Task: estimate the r2SCAN result for YAuOS (R-3m, No. 166).
Answer: V/N 17.4 Å3/atom

Q: What does optPBE-vdW give for AgCuAl (Fmmm, No. 69)?
A: The V/N is 16.1 Å3/atom.

Q: What does r2SCAN give for rock salt MgSe (Fm-3m, No. 225)?
A: The V/N is 20.4 Å3/atom.

Q: What does TM give for Nb5Mo (Cmmm, No. 65) (uniaxial [010] strain of -2.4%)?
A: The V/N is 17.3 Å3/atom.

Task: estimate the PET-OMAD-S (machine-learned potential) result for CaRuN (P4_2/mmc, No. 131).
Answer: V/N 15.3 Å3/atom

Q: What does r2SCAN give for Rb2AlF6 (P-3m1, No. 164)?
A: The V/N is 15.3 Å3/atom.

Task: estimate the r²SCAN+SOC result for Ti6HfAl (P-6m2, No. 187) (-0.5% isotropic strain within the (0001) plane).
Answer: V/N 17.6 Å3/atom

Task: estimate the r²SCAN+rVV10 result for 2H-WSe2.
Answer: V/N 20.7 Å3/atom
In experiments on WSe2 (P63/mmc), the volume is 20.26 Å³/atom (diffraction).

Q: What does PBEsol give for In2GaAlP4 (P-4m2, No. 115)?
A: The V/N is 22.7 Å3/atom.

Q: What does r²SCAN+rVV10 give for Nb2NiAl3 (R-3m, No. 166)?
A: The V/N is 14.7 Å3/atom.

Q: What does rigid-ion Morse (force field) give for scheelite-type ZrGeO4?
A: The V/N is 10.5 Å3/atom.
Measurements on it find a volume of 10.41 Å³/atom (diffraction).

Q: What does r2SCAN give for TaW2B6 (R-3m, No. 166)?
A: The V/N is 8.9 Å3/atom.

Task: estimate the optB88-vdW result for BaC2 (C2/m, No. 12).
Answer: V/N 23.2 Å3/atom

Task: estimate the PBEsol result for Mg3CdZn4Te8 (P3m1, No. 156).
Answer: V/N 30.7 Å3/atom

Q: What does PET-OMat-S (machine-learned potential) give for WSnO4 (Cmmm) (remark: doubtful: it relaxed to a cell whose proportions differ from the given one's by over 8%)?
A: The V/N is 12.5 Å3/atom.
In experiments on WSnO4 (Pnna), the volume is 13.65 Å³/atom (diffraction).

Q: What does PBEsol give for MgTe2 (Pnnm)?
A: The V/N is 29.6 Å3/atom.
In the lab, MgTe2 (Pa-3) shows a volume of 28.89 Å³/atom (diffraction).

Task: estimate the optPBE-vdW result for CaInAlCl6 (P312, No. 149).
Answer: V/N 29.4 Å3/atom

Task: estimate the LDA result for Mg2Cd3HgSe6 (P3m1, No. 156).
Answer: V/N 27.1 Å3/atom

Task: estimate the PET-MAD-S 1.6 (machine-learned potential) result for Cd2Zn3S4Se (I-4m2, No. 119).
Answer: V/N 22.3 Å3/atom

Q: What does CHGNet 0.3.0 (machine-learned potential) give for In4CN2O (I-42m, No. 121)?
A: The V/N is 16.8 Å3/atom.

Q: What does PBEsol give for Ag3SeF2 (Immm, No. 71)?
A: The V/N is 16.3 Å3/atom.

Task: estimate the r2SCAN result for AgMn2TlTe4 (I-42m, No. 121).
Answer: V/N 33.2 Å3/atom

Q: What does PBEsol give for Al5N2PAs2 (R3m, No. 160)?
A: The V/N is 16.9 Å3/atom.

Task: estimate the r²SCAN+SOC result for W2Nb4C5Si (P3m1, No. 156).
Answer: V/N 11.9 Å3/atom